Calculated properties

At the DFT-LDA level, monoclinic zinc nitride ZnN6 (C2, #5) (-1.6% biaxial strain in the (001) plane) shows a calculated smallest valence-to-conduction band gap at the same k-point of 3.434 eV.
According to HSE06+D3(BJ), orthorhombic Y2S2BrI (Pmm2, #25) (on the lattice of Sc2S2BrI) has a calculated smallest valence-to-conduction band gap at the same k-point of 2.660 eV.
According to HSE, tetragonal HgSiN2 (I-42d, #122) has a calculated smallest valence-to-conduction band gap at the same k-point of 2.364 eV.
At the r2SCAN+D3(BJ) level, rhombohedral CdInPS (R3m, #160) (-1.2% uniaxial strain along [0001]) shows a calculated smallest valence-to-conduction band gap at the same k-point of 1.203 eV.
According to DD-RSH-CAM, tetragonal beryllium aluminum telluride BeAl2Te4 (I-4, #82) has a calculated smallest valence-to-conduction band gap at the same k-point of 2.712 eV.
At the HSE level, monoclinic indium aluminum nitride In3AlN4 (Cm, #8) shows a calculated smallest valence-to-conduction band gap at the same k-point of 1.107 eV.
At the r²SCAN level, rhombohedral SnPb4Se2Te3 (R3m, #160) shows a calculated smallest valence-to-conduction band gap at the same k-point of 0.607 eV.
At the r2SCAN0 level, monoclinic AlVO4 (aluminium orthovanadate) (C2/m, #12) shows a calculated smallest valence-to-conduction band gap at the same k-point of 5.450 eV.
At the DD-RSH-CAM level, rhombohedral copper tantalum oxide CuTaO3 (R-3c, #167) shows a calculated smallest valence-to-conduction band gap at the same k-point of 3.236 eV. In the lab, it shows a band gap of 2.23 eV (powder, diffuse reflectance).
According to MVS, orthorhombic magnesium cadmium oxide Mg7CdO8 (Pmmm, #47) has a calculated smallest valence-to-conduction band gap at the same k-point of 4.596 eV.
At the evGW0@r2SCAN level, triclinic SICl (P1, #1) shows a calculated smallest valence-to-conduction band gap at the same k-point of 3.394 eV.
According to DD-RSH-CAM, Rb2MgSiTe4 (I-42m) has a calculated smallest valence-to-conduction band gap at the same k-point of 2.747 eV.